Crystal & Symmetry & Case & Theory & Remark & Result & experiment \\
\hline
Rb$_{5}$Na$_{7}$Lu$_{4}$F$_{24}$ & P2 & compare: mixture & RPBE against the same mixture & - & RPBE formation energy with respect to the mixture of competing phases 2 meV per atom & - \\
Li$_{2}$MgBr$_{4}$ & Pmn2$_{1}$ & - & DFT (r2SCAN) & - & degree of cancellation of the positive thermal expansivity contribution by negative-γ phonon modes at T = 300 K (r2SCAN meta-GGA) 2 % & - \\
BaTeO3 & R3m & - & hybrid DFT (HSE06) & - & calculated bandgap energy 2.23 eV & BaTeO3 (P21/m): band gap = 3.7 eV (powder, diffuse reflectance) \\
CaSnTe$_{2}$ & P4/nmm & - & r²SCAN+rVV10 & - & net magnetic moment μ 0.00 μ_B/atom & - \\
CaRhH$_{7}$ & Imm2 & - & DFT (r2SCAN) & - & scattering efficiency S of the strongest band at Raman shifts from 1800 to 2800 cm⁻¹ 504.0 10⁻⁹ per cm and steradian & - \\
Ba$_{2}$Sr$_{2}$Sb$_{2}$O & I4/mmm & - & DFT (r2SCAN) & - & net magnetic moment μ 0.00 μ_B/atom & - \\
orthorhombic NiTa$_{2}$Se$_{5}$ & - & - & r²SCAN+rVV10 & - & net magnetic moment μ 0.00 μ_B/atom & - \\
Tc$_{2}$Al$_{2}$Si & P-3m1 & - & DFT (r2SCAN) & - & E$_{form}$ -0.24 eV atom⁻¹ & - \\
ZrTi$_{2}$S$_{6}$ & P-31m & - & r²SCAN+rVV10 & - & lowest optical phonon frequency 74 cm^-1; max. Gamma-point phonon frequency (incl. LO/TO splitting) 381 cm^-1 & - \\
SrCuP & P4/nmm & - & DFT (r2SCAN) & - & ρ$_{calc}$ 4.97 g/cm3; energy relative to the most stable decomposition products 169 meV per atom; cohesion energy 3.81 eV atom⁻¹; electronic DOS g(E$_{F}$) 0.04 per eV per atom & - \\
TiWTc$_{2}$ & Fm-3m & pair: Ti W & PET-MAD, in a cluster expansion on structures that the potential relaxed and DFT didn't & - & order–disorder T$_{c}$ (MLIP cluster expansion) 1100 K; temperature for complete loss of chemical long-range order from an MLIP cluster expansion (CE) 1120 K; cluster-expansion antisite content at 1000 K based on a machine-learning force field 10.4 %; ordering energy ΔE$_{ord}$ (CE trained on ML potential energies) 37 meV per atom & - \\
Pb$_{2}$HoBiO$_{6}$ & R3 & - & hybrid DFT (HSE06) & 4f levels left out & calculated smallest valence-to-conduction band separation at the same k-point 3.06 eV & - \\